First-principles data

Formula & Space group & Case & Theory & Remark & Theoretical band gap [eV] & lab value \\
\hline
α-bismuth oxide & - & +2% uniaxial strain along [100], other dimensions held & GW (G0W0 from HSE06) & - & 3.44 & unstrained Bi2O3 (P21/c): band gap = 2.9 eV \\
B$_{5}$N$_{3}$As$_{2}$ & Cm & - & HSE06 & - & 0.74 & - \\
cubic germanium telluride & Fm-3m & - & LDA & doubtful: the gap is so narrow that the bands may be crossed or inverted & 0.10 & GeTe (R3m): optical gap = 0.8 eV (crystalline, approximate absorption edge, probably Burstein-shifted above the true gap) \\
CsKNa$_{2}$Cd$_{4}$P$_{4}$ & I4mm & on the lattice of CsKNa2Mg4P4 & HSE06 & - & 0.85 & - \\
InGa$_{4}$Al$_{2}$Sb$_{7}$ & R3m & -4.5% biaxial strain in the (0001) plane & HSE06 & - & 0.62 & - \\
Y6PbGe3Si4 & P1 & -3% biaxial strain in the (001) plane & r2SCAN & - & 0.00 & - \\
Te$_{3}$As$_{4}$ & R-3m & +3% uniaxial strain along [0001] & HSE06+D3(BJ) & - & 0.00 & - \\
Hf3Zr3GeSi2 & P-62m & +1.5% biaxial strain in the (11-20) plane, other dimensions held & HSE06 & - & 0.00 & - \\
Sr4AuZn3 & Pmm2 & -3% biaxial strain in the (001) plane, other dimensions held & r2SCAN+D4+SOC & - & 0.00 & - \\
Mg$_{2}$ZrAu$_{2}$Ga$_{2}$ & R-3m & - & PBEsol & - & 0.00 & - \\
Ba$_{4}$Sr$_{3}$MgGe$_{4}$ & Pm & - & GW (G0W0 from r2SCAN) & - & 0.45 & - \\
Ca$_{3}$SiO & Imma & +0.5% uniaxial strain along [010] & HSE06 & - & 0.59 & unstrained Ca3SiO (Imma): band gap = 0.87 eV (powder, diffuse reflectance) \\
BaSP$_{2}$O$_{8}$ & C2/m & - & AM05 & - & 2.44 & - \\
RaCaScBiO6 & F-43m & - & r2SCAN & - & 2.43 & - \\
IrPt4Ag3 & P3m1 & +0.5% biaxial strain in the (0001) plane & PBEsol & - & 0.00 & - \\
Ba$_{2}$Ca$_{2}$Zn$_{2}$AsPBi$_{2}$ & Cm & - & r2SCAN & - & 0.49 & - \\
GeSi8C & R3m & -1.5% uniaxial strain along [11-20] & SCAN & - & 0.00 & - \\
Li$_{2}$BeSnSe$_{4}$ & I-4 & at 1 GPa & LDA & - & 1.81 & - \\
Sr8SnPbO12 & R-3 & -2% uniaxial strain along [11-20] & r2SCAN & - & 2.84 & - \\
La5Ag4Sn & P4/mmm & - & r2SCAN+SOC & - & 0.00 & - \\
Li$_{7}$Cu & Pmmm & - & HSEsol & - & 0.00 & - \\
CN$_{2}$OSe$_{2}$ & P2$_{1}$2$_{1}$2$_{1}$ & at 4 GPa & HSE06+D3(BJ) & - & 1.32 & - \\
MgVN$_{2}$ & P6$_{3}$/mmc & on the lattice of MgMoN2 & HSE06 & doubtful & 0.42 & - \\
CaS$_{2}$C$_{2}$O$_{6}$Br$_{6}$ & R-3 & - & LC-ωPBE & - & 10.48 & - \\